Calculated properties

DFT (PBEsol) gives a neutral Ti monovacancy (V_Ti) in Zr-Ti compound ZrTi2 (P6/mmm) (36-atom cell) a mean outward displacement of first-shell atoms from the defect site of -0.042 Å and a displacement d_max of the most displaced host atom of 0.077 Å.
DFT (PBEsol) predicts that a neutral H interstitial defect (H_i) in sodium aluminum silicide (NaAlSi) (P4/nmm) (under +0.75% of biaxial strain in the (001) plane, 24-atom cell) has a displacement d_max of the most displaced host atom of 0.289 Å.
DFT (r2SCAN) gives a Nb4CN(010) slab (P21/m) (9.3 Å film) an electronic DOS in a window of about ±0.2 eV centered on the Fermi energy of 0.686 states/eV per atom.
DFT (PBEsol) gives Pb substituting for As (next to 3 Ca and 6 Cd) in Ca2Cd2AlAs (P-6) (1 in 6) (remark: doubtful) a substitution energy of 0.7 eV.
DFT (PBEsol) predicts that the (010) surface of orthorhombic ZnGeN2 (Pna21) (6.4 Å film) has a VBM depth below vacuum of 6.0 eV.
SevenNet-l3i5 (machine-learned potential) predicts that the (11-20) surface of Sn2GeSi (P3m1) (6.4 Å film, hydrogen-capped) has a γ (relative to bulk and molecular H2) of 0.491 J m⁻².
DFT (r2SCAN) gives a vacancy-ordered double perovskite Cs2SnCl6(110) slab (Fm-3m) (3.7 Å film) an average distance from each atom to its closest neighbor of 2.685 Å, a distance between the top and bottom atomic planes of the slab of 3.457 Å and a minimum interatomic distance of 2.456 Å.
DFT (LDA) predicts that a Si2CGe(11-20) slab (P3m1) (3.4 Å film) has an electronic DOS in a window of about ±0.2 eV centered on the Fermi energy of 0.103 states/eV per atom.
hybrid DFT (HSE06) predicts that SnO (Pmn21) has a calculated smallest direct gap of 2.770 eV. Experimentally, SnO (P4/nmm) has a smallest direct gap of 2.5 eV.
LAK predicts that MnB2 (P6/mmm) has an electronic DOS in a window of about ±0.4 eV centered on the Fermi energy of 0.118 states/eV per atom and a largest atomic spin magnetic moment of 2.985 μB. When it is measured, the ordered moment is 2.6 μB (powder, for Mn, neutron diffraction).
DFT (PBE) predicts that substitutional Zr on the Ti site (Zr_Ti) in titanium silicide (TiSi) (Cmmm) (1 in 16) has a lattice constant a of 3.664 Å, a unit cell dimension b of 4.249 Å, a c lattice constant of 3.814 Å, an average distance from the dopant site to its 12 nearest neighbors of 2.843 Å and a lattice volume change on a per-atom basis of 1.567 %.
DFT (PBEsol) gives the La-Pt-Au compound La2PtAu (Amm2) an electronic DOS in a window of about ±0.2 eV centered on the Fermi energy of 0.816 states/eV per atom and a Fermi velocity averaged over the Fermi surface of 4.646 10⁵ m/s.
r2SCAN+D4 gives a neutral S monovacancy (V_S) (next to 3 Sb) in BiSb3S2Te4 (Cm) (30-atom cell, from the pure elements) (remark: doubtful: it includes the strain energy of another functional's geometry) a formation energy of 1.5 eV.
DFT (PBE) predicts that an ordered GaP0.2As0.4Sb0.4(100) slab (Imm2) (6.3 Å film) has an average distance from each atom to its closest neighbor of 2.484 Å, a distance between the top and bottom atomic planes of the slab of 4.978 Å and a minimum interatomic distance of 2.358 Å.
DFT (PBEsol) gives In substituting for Hg in HgZnSeTe (R3m) (1 in 7) a calculated energy separation between the highest filled and lowest empty states of 0.000 eV.
DFT (PBEsol) predicts that substitutional Bi on the Se site (Bi_Se) (site 1 of 3) in a sheet of PdTa2S3Se3 (1 in 9) (remark: doubtful) has a workfunction of 5.3 eV.